First-principles data

1. RbH8AlN4 in P4/n, #85: SevenNet-l3i5+D3(BJ) (machine-learned potential) volume 9.7 Å³/atom [lab value: volume = 10.55 Å³/atom (diffraction)]
2. α-quartz silicon(IV) oxide in P3121, #152, +2.4% equibiaxial strain in (0001), other strain components zero: PET-OMat-S (machine-learned potential) energy relative to the unstrained cell 4.293 meV/atom, mean in-plane stress, positive in tension 2.058 GPa